r2SCAN meta-GGA predicts that the WC-type HfS (0001) surface has an electron work function of 5.02 eV. RPBE predicts that the Ti4C3P (01-18) surface [R-3m] has an energy of nitrogen adsorption with the revised Perdew–Burke–Ernzerhof (RPBE) functional of -0.08 eV. r2SCAN+rVV10 predicts that AgCd2InS4 [Cm] has a volume per atom of 24.6 Å³/atom. r2SCAN+rVV10 predicts that the orthorhombic ZrCaO3 (001) surface [Pnma] has a valence band maximum below the vacuum level of 6.16 eV. r2SCAN meta-GGA predicts that HgTh2 [I4/mcm] has a density of 12.42 g cm⁻³, a decomposition energy (negative if stable) of -16 meV per atom, an E_coh per atom of 4.32 eV atom⁻¹ and an electronic density of states at the Fermi level N(E_F) of 1.05 per eV per atom. r2SCAN meta-GGA gives AuNi4Hf [F-43m] a bulk modulus K of 211 GPa. r2SCAN meta-GGA gives Ga2NiSm [Cmmm] (remark: 4f levels left out) a calculated band-gap energy of 0.00 eV. r2SCAN meta-GGA predicts that the (10-10) surface of LaPt5 [P6/mmm] has an electron work function of 3.26 eV. r2SCAN meta-GGA predicts that Pd5Mn3 [Cmmm] has a bulk modulus K of 150 GPa. r2SCAN meta-GGA gives NaAsO2NH [R-3] an elongation of the Wulff polyhedron of 1.33, an ECS flatness of 1, a mean surface energy of the equilibrium morphology of 0.35 J m⁻², a formation energy of a 5 nm nanoparticle of -0.978 eV atom⁻¹ and a sphericity of the equilibrium crystal shape of 0.912. r2SCANh gives FeBaTeO6 [C2] (remark: the magnetic order is undecided) a net magnetic moment μ of 0.00 μ_B/atom. r2SCAN meta-GGA gives Ti19O30 [P1] an E_form of -3.18 eV atom⁻¹. r2SCAN meta-GGA predicts that ZrScP2 [R-3m] has a net magnetic moment μ of 0.00 μ_B/atom. r2SCAN meta-GGA gives InCu2Ce [Fm-3m] a modulus of elasticity in shear of 38 GPa and a Young's modulus (Y) of 98 GPa. r2SCANh predicts that CuBi3Ge6O18 [P1] has a calculated minimum direct band gap of 1.88 eV, a density of 5.73 g cm⁻³ and a decomposition energy (negative if stable) of 95 meV per atom. optB86b-vdW predicts that N8O16PaSb7F48 [Immm] has an E_form of -1.80 eV atom⁻¹. HSE06 hybrid DFT gives Mn4CdSr7Sb4O24 [P1] an E_form of -2.16 eV atom⁻¹. r2SCAN meta-GGA gives the (10-10) surface of GaTi3N2 [P63/mmc] a r2SCAN-calculated oxygen adsorption energy ΔE_O of -2.167 eV. RPBE predicts that the (011) surface of Sc2Ge3 [Immm] (remark: on (011), N next to Sc, H to Ge and Sc) has a DFT-RPBE NH3 dissociation barrier starting from the gas-phase molecule of 0.50 eV, an activation barrier E_a for NH3(ads) dissociation calculated with the RPBE functional of 1.16 eV, a DFT-RPBE transition state energy for dissociative chemisorption of NH3 of 0.499 eV and an E_ads(dissociated NH3, adjacent fragments, RPBE) of -0.23 eV. r2SCAN+rVV10 gives the Ru2Y (10-10) surface [P63/mmc] a specific surface energy of 2.24 J m⁻². DD-r2SCANH with spin-orbit coupling gives Ga2SiTe [I-42d] a calculated band-gap energy of 1.28 eV. RPBE predicts that the WZnF6 (01-12) surface [R-3] (remark: relaxed again into space group P-1, with a volume 22% larger than its try's) has an energy of sulfur adsorption with the revised Perdew–Burke–Ernzerhof (RPBE) functional of -0.35 eV. r2SCAN meta-GGA gives interstitial N in Tb4Pb2C [I4/mmm] (remark: 4f moments left out) a N–host binding energy for a single guest atom of 1.97 eV, a ΔV_rel(N_i) of 4.5 Å³ and a Δμ_tot of the cell upon incorporation of a single N atom of 0.00 Bohr magnetons. RPBE gives Zn23Y6 [Fm-3m] an energy of chlorine adsorption with the revised Perdew–Burke–Ernzerhof (RPBE) functional of -2.70 eV and a relative adsorption energy E_ad(Cl) − E_ad(OH) at the RPBE level of -0.502 eV. r2SCAN meta-GGA predicts that Ti8C4N [R-3m] has an E_form of -1.02 eV atom⁻¹. r2SCAN meta-GGA gives Ni2Mg3Si2 [Immm] a modulus of elasticity in shear of 41 GPa and a Young's modulus (Y) of 105 GPa. r2SCAN meta-GGA predicts that the (11-1) surface of Ti5O8 [P1] has a specific surface energy of 1.22 J m⁻². r2SCAN+rVV10 predicts that NiAs-type ZrTe has a volume per atom of 23.8 Å³/atom. When it is measured, the volume is 22.75 Å³/atom (diffraction). r2SCAN meta-GGA predicts that Ti4V7WO28 [R3] (remark: the magnetic order is undecided) has a maximum local magnetic moment of 0.09 Bohr magnetons, a spontaneous magnetization of 0.01 T and a magnitude of the spin polarization at the Fermi level of 15 %. r2SCAN meta-GGA predicts that Zr3TaN4 [Pm-3m] has an E_form of -1.69 eV atom⁻¹. r2SCAN+rVV10 gives Ga2RuLa [Cmcm] a volume per atom of 19.7 Å³/atom. r2SCAN meta-GGA gives InHf3N [Cmcm] a net magnetic moment μ of 0.00 μ_B/atom.